Computed values

double perovskite CaO6Sr2U / r²SCAN / ε∞ (r2SCAN) 3.79
LaHSiO3 [P-62c] / r²SCAN / ε∞ (r2SCAN) 3.59
tetragonal AgAlCd2S4 [No. 121] / r²SCAN / ε∞ (r2SCAN) 5.33
cubic Bi4Ge3O12 [No. 220] / r²SCAN / ε∞ (r2SCAN) 4.20; vs measured: electronic permittivity 4.33 (at room temperature, by infrared reflectivity, on a single crystal)
SrLaGa3O7 [Cmm2] / r²SCAN / ε∞ (r2SCAN) 3.42
tetragonal Al2GeN4Zn [No. 121] / r²SCAN / ε∞ (r2SCAN) 4.84
monoclinic Ba2F4MoO3 [No. 9] / r²SCAN / ε∞ (r2SCAN) 3.10
monoclinic C6N4 [No. 14] / r²SCAN / ε∞ (r2SCAN) 2.84
tetragonal ordered CdSe0.5S0.5 [No. 122] / r²SCAN / ε∞ (r2SCAN) 6.01
monoclinic S4TeTl2 [No. 12] / r²SCAN / ε∞ (r2SCAN) 10.10
chalcopyrite As2GeMg / r²SCAN / ε∞ (r2SCAN) 10.02
monoclinic K16S16Se8Si7Ti [No. 8] / r²SCAN / ε∞ (r2SCAN) 3.52
orthorhombic ordered Ga0.2Al0.8Sb [No. 44] / r²SCAN / ε∞ (r2SCAN) 10.93
InSb3Se6 [P21/m] / r²SCAN / ε∞ (r2SCAN) 12.67
trigonal BaMg2O8P2 [No. 147] / r²SCAN / ε∞ (r2SCAN) 2.37
orthorhombic N3NaSi2 [No. 36] / r²SCAN / ε∞ (r2SCAN) 3.90
monoclinic Ag2In2S6Si [No. 9] / r²SCAN / ε∞ (r2SCAN) 5.85
Cd2Ta2O7 [Fd-3m] / r²SCAN / ε∞ (r2SCAN) 5.15
trigonal ordered Ga0.5Al0.5N [No. 156] / r²SCAN / ε∞ (r2SCAN) 4.76; vs measured: Ga0.5Al0.5N (alloy, P63mc): electronic permittivity 4.4 (film, in the basal plane, infrared ellipsometry)
triclinic Ag2GeHgS2Se2 [No. 1] / r²SCAN / ε∞ (r2SCAN) 8.30
rhombohedral ordered Sr0.8Ca0.2O [No. 166] / r²SCAN / ε∞ (r2SCAN) 3.53
KNd2CuS4 [Cmcm] / r²SCAN / ε∞ (r2SCAN) 5.87
chalcopyrite BeP2Sn / r²SCAN / ε∞ (r2SCAN) 9.80
monoclinic Ag2F8Zn3 [No. 12] / r²SCAN / ε∞ (r2SCAN) 2.58
LuBiO4 [P4/nbm] / r²SCAN / ε∞ (r2SCAN) 5.77
AgAuSe [Cmcm] / r²SCAN / ε∞ (r2SCAN) 9.00
orthorhombic O3SeSr [No. 62] / r²SCAN / ε∞ (r2SCAN) 3.24
orthorhombic AgBaSe3Y [No. 63] / r²SCAN / ε∞ (r2SCAN) 6.58
monoclinic CdS3Zn2 [No. 9] / r²SCAN / ε∞ (r2SCAN) 5.48
monoclinic LaN3Ta [No. 14] / r²SCAN / ε∞ (r2SCAN) 10.16
monoclinic AlMgN3Si [No. 9] / r²SCAN / ε∞ (r2SCAN) 4.17
monoclinic In2S7Sn3 [No. 11] / r²SCAN / ε∞ (r2SCAN) 10.08